Simulation summary

Fe3Co4Ga2 [P-3m1]
functional: GGA-PBEsol
volume per atom: 11 A^3/atom

LaSc2Si4 [Immm], -1.5% biaxial strain in the (001) plane
functional: SG4
volume per atom: 19 A^3/atom

Fe5Co2Pt [R3m]
functional: GGA-PBEsol
density of states within about 0.2 eV of the Fermi energy: 0.893 states/eV per atom
spin polarisation near the Fermi level: -58.73 %
maximum spin magnetic moment on a single atom: 2.742 μ_B

Al4V3C6 [R-3m]
functional: SevenNet-l3i5 (machine-learned potential)
Hill shear modulus: 100.8 GPa
VRH Young's modulus: 258.3 GPa
stiffness matrix element C11: 334.5 GPa
stiffness matrix element C12: 161.0 GPa
stiffness matrix element C13: 119.5 GPa
stiffness matrix element C33: 308.5 GPa

rock-salt yttrium(III) nitride [Fm-3m], +1.6% biaxial strain in the (110) plane, other dimensions held
functional: r²SCAN
softest optical mode frequency at q = 0 (negative if unstable): 155.3 1/cm

VRuCoAg [Pmmm]
functional: r²SCAN
remark: doubtful
magnetic moment: 0.2 μ_B/atom

In4SbAs3Sn4S4 [R3m]
functional: GGA-PBEsol
density of states within about 0.4 eV of the Fermi energy: 0.132 states/eV per atom

FeCoSn [P3m1]
functional: WC
magnetic moment: 1.0 μ_B/atom
experiment: FeCoSn (P63/mmc): saturation moment per atom 0.8567 μB (polycrystal, 5 K, SQUID magnetometry)

Sc2HfZr2Co2 [P1], +1% uniaxial strain along [100]
functional: HSE
remark: doubtful: the average over energy may be far from the value at the Fermi level itself, and can even change the other way
density of states within about 0.4 eV of the Fermi energy: 0.826 states/eV per atom

MgGa2HfO6 [R3], +1.5% uniaxial strain along [0001]
functional: HSE
volume per atom: 11 A^3/atom

Mg3Bi2S2Cl8 [C2/m]
functional: rev-vdW-DF2
CBM effective mass: 0.93 mₑ

Mg4Ag2Au4InPb [P2/m]
functional: PET-OMat-S (machine-learned potential)
Hill shear modulus: 16.72 GPa
VRH Young's modulus: 46.15 GPa
polycrystalline Poisson's ratio ν (Hill average): 0.380
aggregate compressional wave velocity VP: 2.938 km s⁻¹
polycrystalline transverse sound velocity: 1.292 km s⁻¹
Debye characteristic temperature from elastic data: 160.9 K

Ca5B3O9F [Cm], +2.25% shear strain between [100] and [010]
functional: r²SCAN
CBM effective mass: 0.58 mₑ

Mo3Zn [Pm-3n]
functional: HISS
volume per atom: 15 A^3/atom

Nb4Pb3 [I4/mmm]
functional: PET-OMat-S (machine-learned potential)
formation enthalpy: 0.2 eV atom⁻¹

MgScIr4 [F-43m]
functional: r²SCAN
softest optical mode frequency at q = 0 (negative if unstable): -31.37 1/cm

Ag2SiSe3 [P21/c]
functional: MACE-MPA-0 (machine-learned potential)
bulk modulus: 30 GPa

Rh6CoNiAl8 [I4/mmm]
functional: r2SCAN+rVV10
volume per atom: 13 A^3/atom

YAgSe2 [C2/m], +1.5% biaxial strain in the (100) plane
functional: SCAN+rVV10
remark: doubtful
CBM effective mass: 1.02 mₑ

Nb2Mn [I4/mmm]
functional: HSE
density of states within about 0.2 eV of the Fermi energy: 0.361 states/eV per atom
Fermi velocity averaged over the Fermi surface: 6.821 10⁵ m/s
Hill shear modulus: 98.41 GPa
VRH Young's modulus: 255.9 GPa
stiffness matrix element C11: 377.4 GPa
stiffness matrix element C12: 128.9 GPa

AuAg2Se2 [C2/m], on the lattice of AuAg2S2
functional: GGA-PBEsol
density of states within about 0.2 eV of the Fermi energy: 0.425 states/eV per atom

strontium yttrium ruthenate (Sr2YRuO6) [C2/m]
functional: TM
remark: doubtful: it includes the strain energy of another functional's geometry
formation enthalpy: -2.6 eV atom⁻¹

CoNi7B4 [Amm2], +2% uniaxial strain along [001], other dimensions held
functional: GGA-PBEsol
magnetic moment: 0.1 μ_B/atom

Rb2Li2ZrS4 [C222]
functional: HSE
volume per atom: 27 A^3/atom

Sc5Ag4Zn [P4/mmm], -1.5% uniaxial strain along [110]
functional: r2SCAN+SOC
density of states within about 0.2 eV of the Fermi energy: 0.734 states/eV per atom

LaYLu2O6 [P4/mmm]
functional: MACE-MPA-0 (machine-learned potential)
volume per atom: 15 A^3/atom

AsS [C2/c]
functional: HSE06+D3(BJ)
calculated smallest direct gap: 2.264 eV
mh* (harmonic average over directions): 0.681 mₑ

LaAlTa2O8 [P2]
functional: GGA-PBEsol
remark: doubtful
mh* (harmonic average over directions): 2.437 mₑ

TiIr2Ga [I4/mmm]
functional: rSCAN
density of states within about 0.2 eV of the Fermi energy: 0.240 states/eV per atom
Fermi velocity averaged over the Fermi surface: 7.652 10⁵ m/s

Na2LiCa6N3Te3 [C2/m]
functional: r²SCAN
mh* (harmonic average over directions): 0.449 mₑ

Zr3Ir2PdAl3 [P-62m]
functional: PET-OMat-S (machine-learned potential)
remark: without LO-TO splitting
highest Γ-point phonon frequency: 308 1/cm

W2Cr3N5 [P-6m2]
functional: r²SCAN
calculated energy band gap: 0.0 eV